Simulation summary

Calculations on CuCrCl4 (space group P4/mbm) with r2SCAN+U yield a volume per atom of 30.5 Å³ per atom.
With r2SCAN+U, we obtain for Na2Fe3O5 (space group #1) a volume per atom of 10.4 Å³ per atom.
With DFT-r2SCAN, we obtain for Rb2FeI4 (space group P21) a volume per atom of 45.2 Å³ per atom.
With DFT-r2SCAN, we obtain for MgGeO3 (space group R3c) a volume per atom of 9.4 Å³ per atom. In the lab, MgGeO3 (C2/c) shows a volume of 10.88 Å³/atom (293 K, diffraction).
Calculations on LiAg2O4 (space group #10) with r2SCAN+rVV10 yield a volume per atom of 11.6 Å³ per atom.
With DFT-PBE, we obtain for CaBe2N2 (space group #62) a volume per atom of 9.3 Å³ per atom. When CaBe2N2 (I4/mcm) is measured, the volume is 10.64 Å³/atom (diffraction).
With DFT-r2SCAN, we obtain for MnFeAlSn (space group I-4m2) a volume per atom of 15.2 Å³ per atom.
Calculations on GeSbI2 (space group P3m1) with r2SCAN+rVV10 yield a volume per atom of 35.2 Å³ per atom.
Calculations on CoBeB (space group P-62m) with DFT-r2SCAN yield a volume per atom of 7.5 Å³ per atom.
With DFT-r2SCAN, we obtain for CoAsTe (space group Pbca) a volume per atom of 18.3 Å³ per atom.
Calculations on TlTe (space group #225) with r2SCAN+rVV10 yield a volume per atom of 31.8 Å³ per atom. In the lab, TlTe (I4/mcm) shows a volume of 32.37 Å³/atom (diffraction).
Calculations on Ag2AlSiO4 (space group #1) with DFT-r2SCAN yield a volume per atom of 13.9 Å³ per atom.
With DFT-r2SCAN, we obtain for LiMn2GeN (space group P4/mmm) a volume per atom of 12.1 Å³ per atom.
With DFT-PBE, we obtain for YZrN2Cl (space group #156) a volume per atom of 17.8 Å³ per atom.
Calculations on Hf11Ge5O32 (space group #81) with DFT-HSE06 yield a volume per atom of 10.7 Å³ per atom.
Calculations on UB2N (space group R-3m) with DFT-r2SCAN yield a volume per atom of 11.0 Å³ per atom.
With DFT-r2SCAN, we obtain for Ca2NiGe2 (space group C2/c) (no spin) a volume per atom of 20.9 Å³ per atom.
Calculations on CoB2O3F2 (space group R32) with r2SCAN+U+rVV10 yield a volume per atom of 9.4 Å³ per atom.
With DFT-r2SCAN, we obtain for Li2ZrWO6 (space group #146) a volume per atom of 10.7 Å³ per atom.
Calculations on GeV4O10 (space group #136) with DFT-r2SCAN yield a volume per atom of 9.7 Å³ per atom.
With vdW-DF3-opt2, we obtain for Bi2GeTe4 (space group #166) a volume per atom of 32.3 Å³ per atom. As measured, it has a volume of 29.61 Å³/atom (diffraction).
Calculations on SrOs2Si2 (space group #139) (no spin) with DFT-r2SCAN yield a volume per atom of 18.2 Å³ per atom.
Calculations on BaLaCoPtO6 (space group #148) with r2SCAN+U yield a volume per atom of 13.2 Å³ per atom.
Calculations on KMgBe3F9 (space group #146) with r2SCAN0 yield a volume per atom of 13.9 Å³ per atom.
Calculations on Cd3(AsO4)2 (space group #5) with DFT-r2SCAN yield a volume per atom of 14.2 Å³ per atom. As measured, Cd3(AsO4)2 (P21/c) has a volume of 13.91 Å³/atom (diffraction).
With r2SCAN+U, we obtain for La2YMn3O9 (space group #62) a volume per atom of 12.1 Å³ per atom.
With PBE+U, we obtain for Cr3O8 (space group #2) a volume per atom of 16.2 Å³ per atom.
Calculations on RbNa2BO3 (space group Pmmn) with DFT-PBE yield a volume per atom of 14.3 Å³ per atom. Measurements on it find a volume of 13.81 Å³/atom (diffraction).
With r2SCAN+U+rVV10, we obtain for Cr2B2O5 (space group P-1) a volume per atom of 10.7 Å³ per atom.
Calculations on EuZn (space group Pm-3m) with DFT-PBE yield a volume per atom of 26.1 Å³ per atom. In the lab, it shows a volume of 27.61 Å³/atom (diffraction).
Calculations on Pb3C12ClF5 (space group #1) with r2SCAN+rVV10 yield a volume per atom of 13.5 Å³ per atom.
Calculations on Rb2CoCrO4 (space group #82) with DFT-r2SCAN yield a volume per atom of 16.2 Å³ per atom.